OFR2 gives Ti6TaZn3Ga18 (space group P4mm) a density of 7.58 g/cm³ and a states at Fermi level of 0.27 per eV per atom.
HSE predicts that B1 MnO has a computed least direct gap of 3.61 eV, a density of 5.43 g/cm³ and an energy above competing phases of 28 meV/atom. In the lab, MnO (Fm-3m) shows a density of 5.36 g/cm³ (manganosite, specific gravity of mineral).
r²SCAN gives Ti3Ir2SnO (space group Fd-3m) a net magnetic moment of 0.00 μB per atom.
r²SCAN+rVV10 predicts that GePSe (space group Pnna) has a density of 4.14 g/cm³, an energy above competing phases of -9 meV/atom and a cohesive energy of 3.61 eV/atom.
r²SCAN+rVV10 gives Na2LuBiTe4 (space group P2/c) a shear modulus of 21 GPa and a Young's modulus of 53 GPa.
HSE06+D3 gives UOF₄ (space group Cmc2₁) a volume of 17.0 Å³ per atom. When UOF4 (R3m) is measured, the volume is 15.56 Å³/atom (diffraction).
r²SCAN+rVV10 gives CdSiAs₂ (space group P4̄m2) a formation energy of -0.09 eV per atom. When CdSiAs2 (I-42d) is measured, the formation enthalpy is -74.5 kJ/mol.
r²SCAN gives a (015) slab of Be₁₃Al₂Si₁₃P₂₈ (space group P1) (remark: may be polar) a surface energy of 1.20 J/m².